Crystal & Symmetry & Theory & Volume [Å³ per atom] & lab value \\
\hline
Li2PtNbO2 & P-6m2 & r²SCAN & 11.1 & - \\
Pu2C3-type La2C3 & - & r²SCAN & 17.2 & volume 17.14 Å³/atom (diffraction) \\
Rh2CdSn & Fm-3m & r²SCAN & 16.3 & - \\
Li2MgPb3 & Cmmm & r²SCAN & 23.6 & - \\
SrIrH7 & P2_12_12_1 & r²SCAN & 9.7 & - \\
LiSn2Br5 & C2/c & r2SCAN+rVV10 & 27.9 & - \\
SrPt2Al2 & I4/mmm & r²SCAN & 20.3 & - \\
La2Th & P-3m1 & r²SCAN & 35.3 & - \\
Bi2TaO5F & Pca2_1 & r²SCAN & 13.6 & - \\
RbKPdTe2 & Imm2 & r2SCAN+rVV10 & 33.3 & - \\
Na2AgBi & Cmcm & r²SCAN & 27.4 & - \\
ordered PdI0.5Cl1.5 & P1 & r2SCAN+rVV10 & 24.6 & - \\
ZrCl4 & C2/m & r2SCAN+rVV10 & 25.7 & ZrCl4 (P2/c): volume 27.82 Å³/atom (diffraction) \\
Cs2GeS3 & C2/m & r2SCAN+rVV10 & 33.4 & - \\
LiSbS2 & Cmc21 & r2SCAN+rVV10 & 22.1 & - \\
KThPt2Sb2 & P-3m1 & r²SCAN & 27.9 & - \\